Calculated properties

r²SCAN+rVV10 run on GaInS₃ (Cmc2₁) finished: volume = 22.3 Å³/atom
r²SCAN+rVV10 run on KCu4Sb2 (R-3m) finished: volume = 20.2 Å³/atom
r2SCAN run on Mg₅CaP₄ (P3̄m1) finished: volume = 20.5 Å³/atom
r²SCAN+rVV10 run on Y₃LiTe₄ (I4/mmm) finished: volume = 28.5 Å³/atom
r2SCAN run on half-Heusler TaFeSb (F-43m) finished: volume = 17.2 Å³/atom
r2SCAN run on Sn₃AgCa₃ (C2/m) finished: volume = 28.0 Å³/atom
r2SCAN run on FeV₆Ge (Pm3̄) finished: volume = 12.9 Å³/atom
HSEsol run on Cs₂Te₃ (Cmc2₁) finished: volume = 43.9 Å³/atom
r²SCAN+D4 run on Ta4SeS (P4mm) finished: volume = 18.1 Å³/atom
r²SCAN+U run on MgMnO3 (R-3) finished: volume = 9.7 Å³/atom
r²SCAN+rVV10 run on CoCsP (P4/nmm) finished: volume = 28.5 Å³/atom
r²SCAN+rVV10 run on In₂Zn₃Te₆ (C2) finished: volume = 31.5 Å³/atom
r2SCAN run on Sc₂CS (P6₃/mmc) finished: volume = 15.3 Å³/atom
r2SCAN run on AgAl3As2Te2 (P-4m2) finished: volume = 26.6 Å³/atom
r²SCAN+rVV10 run on AlIn₂P₃ (Imm2) finished: volume = 23.6 Å³/atom
r2SCAN run on Sc₄AsSe₃ (R3̄m) finished: volume = 20.4 Å³/atom
r2SCAN run on chalcopyrite AlAgS₂ finished: volume = 21.2 Å³/atom; vs observed: volume = 20.80 Å³/atom (diffraction)
r2SCAN run on Pd5SnAs (P4/mmm) finished: volume = 16.3 Å³/atom
r2SCAN run on In₂MgY₃ (Cmmm) finished: volume = 26.7 Å³/atom
r2SCAN run on Sn₇Co₂Th₃ (Cmmm) finished: volume = 23.8 Å³/atom
r²SCAN+rVV10 run on CdAg₂GeTe₃Se (Cm) finished: volume = 30.1 Å³/atom
r²SCAN+rVV10 run on ordered Ba₀.₅Ca₀.₅Br₂ (P2/c) finished: volume = 34.7 Å³/atom
rev-vdW-DF2 run on AlNb₃C₂ (P6₃/mmc) finished: volume = 13.4 Å³/atom
r2SCAN run on V₂MnTeO₇ (P1̄) finished: volume = 13.0 Å³/atom; vs observed: volume = 13.02 Å³/atom (295 K, diffraction)
HSE06 run on K2CdO2 (Pbcn) finished: volume = 19.3 Å³/atom; vs observed: volume = 19.20 Å³/atom (diffraction)
r2SCAN run on Rb3Au3Sb2 (R-3m) finished: volume = 33.7 Å³/atom; vs observed: volume = 32.49 Å³/atom (diffraction)
r2SCAN run on Hf₇Sr₂O₁₆ (R3̄) finished: volume = 12.5 Å³/atom
r2SCAN run on YPd (Cmcm) finished: volume = 22.3 Å³/atom
r2SCAN run on In₇Y (Fm3̄m) finished: volume = 25.8 Å³/atom
PBEsol run on Re₂W₃Ta₂ (I4/mmm) finished: volume = 15.8 Å³/atom
r²SCAN+rVV10 run on TaYO₄ (I4₁/amd) finished: volume = 14.5 Å³/atom; vs observed: TaYO4 (P2/c): volume = 12.22 Å³/atom (diffraction)
r2SCAN run on MoSc (Pm3̄m) finished: volume = 18.8 Å³/atom